When BiAlGaSb (space group P3m1) ((1+1) SL) is calculated with PET-OMat-S (machine-learned potential), the volume is 31.9 Å³ per atom.

When Sc2AlGaN4 (space group P3m1) (3 + 3 superlattice) is calculated with PBEsol, the energy of formation is -1.34 eV per atom.

When GaInCu2O4 (space group P-3m1) ((1+1) SL) is calculated with MACE-MPA-0 (machine-learned potential), the energy of formation is -1.33 eV per atom.

When In2Al2SbAsP2 (space group Pmm2) (3 + 3 superlattice) is calculated with PBEsol, the density is 4.435 g/cm³, the mean distance to the nearest neighbour is 2.483 Å, the lattice constant a is 4.138 Å, the lattice constant b is 25.11 Å, the lattice constant c is 5.860 Å and the mean distance from As to its 4 nearest neighbours is 2.539 Å.

When IrPd (space group P-6m2) ((3+3) SL) is calculated with PBE, the density of states within about 0.4 eV of the Fermi level is 1.511 states/eV per atom.

When ZnCd3TeSSe2 (space group Pm) ((1+1) SL) is calculated with Stillinger-Weber (force field), the bulk modulus is 57 GPa.

We ran PBE+SOC on W (tungsten) and found that its density of states within about 0.4 eV of the Fermi level is 0.442 states/eV per atom.

We ran PBEsol on AuAgSrEuAs2 (space group P3m1) ((1+1) SL) and found that its volume is 23.3 Å³ per atom.

We ran HSE06 on an atomically thin sheet of SnS2 (tin disulfide) (2L, θ = 0°, S aligned over a deeper S atom) and found that its calculated smallest direct gap is 2.568 eV.

We ran r²SCAN on GaInSeS (space group P2_1) ((2+2) SL) (remark: doubtful: the k-points may have missed a band edge, or a crossing of bands) and found that its mean electron mass is 0.29 electron masses.

We ran MACE-MPA-0 (machine-learned potential) on YScO3 (yttrium scandate) (space group P6_3/mmc) and found that its volume is 13.9 Å³ per atom.

We ran r2SCAN+rVV10 on Ge4SSeTe2 (space group Pm) and found that its energy of formation is -0.11 eV per atom.

When IrRe3 (space group I4/mmm) is calculated with PBE (remark: doubtful: it includes the strain energy of another functional's geometry), the energy of formation is -0.08 eV per atom.

When In2PAs (space group P-4m2) is calculated with r2SCAN+rVV10, the hole mass (harmonic mean over directions) is 0.100 m_e.

We ran SevenNet-0 (machine-learned potential) on zinc-blende AlP (space group F-43m) and found that its shear modulus (Hill average) is 30.68 GPa, its Young's modulus (Hill average) is 82.27 GPa, its elastic constant C11 is 114.3 GPa, its elastic constant C12 is 71.94 GPa, its elastic constant C44 is 39.36 GPa and its Poisson's ratio (Hill average) is 0.341.

When an atomically thin sheet of GeBiSbTe4 is calculated with HSE06, the calculated smallest direct gap is 0.789 eV.

In the lab, Ca2N (R-3m) shows a = 3.638 Å (anti-CdCl2 type). We ran r²SCAN on Ca2N (dicalcium nitride) (space group R-3m) and found that its lattice constant a is 3.602 Å, its lattice constant c is 19.31 Å, its density is 2.162 g/cm³, its mean distance to the nearest neighbour is 2.426 Å and its mean distance from Ca to its 3 nearest neighbours is 2.426 Å.

We ran r²SCAN on Sr2SeSO6 (space group P-1) (2 + 2 superlattice) and found that its volume is 14.7 Å³ per atom.

We ran LDA+U on an atomically thin sheet of Cr2Se2Te (bilayer, 180° twist, Te on top of Cr) and found that its largest spin moment on one atom is 3.262 μB.

We ran RPBE+D3 on an atomically thin sheet of BiSbSTe2 (remark: doubtful) and found that its electron affinity is 4.26 eV.

Measurements on SrS2 (C2/c) find a band gap of 2.47 eV (nanostructure, diffuse reflectance). When SrS2 (strontium disulfide) (space group I4/mmm) is calculated with optB88-vdW, the calculated band gap is 1.56 eV.

We ran PBE+D3(BJ) on a sheet of InTe and found that its electron affinity is 3.84 eV.

We ran PBEsol on Zn4TeSeS2 (space group Cm) (1 + 1 superlattice) and found that its energy of formation is -0.62 eV per atom.

When SnPbSTe (space group P4/mmm) is calculated with PET-MAD-S 1.6 (machine-learned potential), the elastic constant C44 is 11.71 GPa and the highest zone-centre vibration of the computed cell is 96.65 cm⁻¹.

We ran LDA+U on hexagonal delafossite copper scandium oxide (remark: doubtful) and found that its hole mass (harmonic mean over directions) is 3.908 m_e.

When WTiO4 (space group P-42_1m) ((2+2) SL) is calculated with SevenNet-0 (machine-learned potential) (remark: doubtful: it relaxed to a cell whose proportions differ from the given one's by over 8%), the bulk modulus is 191 GPa.

When an atomically thin sheet of WSSe (parallel-stacked bilayer, Se on top of S) is calculated with vdW-DF (remark: doubtful), the electron affinity is 5.21 eV.

Measurements on CsO (Immm) find a density of 4.74 g/cm³ (powder, X-ray density) and a = 4.322, b = 6.43, c = 7.517 Å (diffraction, on the paper's own axes). We ran PBEsol on CsO (cesium peroxide) (space group Immm) and found that its density is 4.870 g/cm³, its mean distance to the nearest neighbour is 2.205 Å, its lattice constant a is 4.289 Å, its lattice constant b is 6.359 Å, its lattice constant c is 7.446 Å and its mean distance from Cs to its 6 nearest neighbours is 2.972 Å.

In experiments on Mo (Im-3m), the plasma energy is 7.46 eV (Drude fit by eye to infrared optical constants). In experiments on Mo (Im-3m), the product of resistivity and mean free path is 6.2 10⁻¹⁶ Ω m² (film, 295 K, by Fuchs' model, Fuchs-Sondheimer fit of resistivity against thickness). When Mo (space group Im-3m) is calculated with r²SCAN, the density of states within about 0.4 eV of the Fermi level is 0.596 states/eV per atom, the Drude plasma energy (mean over directions) is 8.642 eV and the resistivity times mean free path, ρλ (mean over directions) is 6.243 10⁻¹⁶ Ω m².

When Al2Ga2P2AsSb (space group Cm) (2 + 2 superlattice) is calculated with PET-OMAD-S (machine-learned potential), the volume is 22.8 Å³ per atom.

We ran r²SCAN on Ta2W2S3Te3Se2 (space group P3m1) and found that its density of states within about 0.4 eV of the Fermi level is 0.453 states/eV per atom.

When ScLiSeS (space group P-6m2) ((1+1) SL) is calculated with PET-MAD-S 1.6 (machine-learned potential), the shear modulus (Hill average) is 17.18 GPa, the Young's modulus (Hill average) is 46.85 GPa, the elastic constant C11 is 73.23 GPa, the elastic constant C12 is 63.41 GPa, the elastic constant C13 is 21.57 GPa and the elastic constant C33 is 160.7 GPa.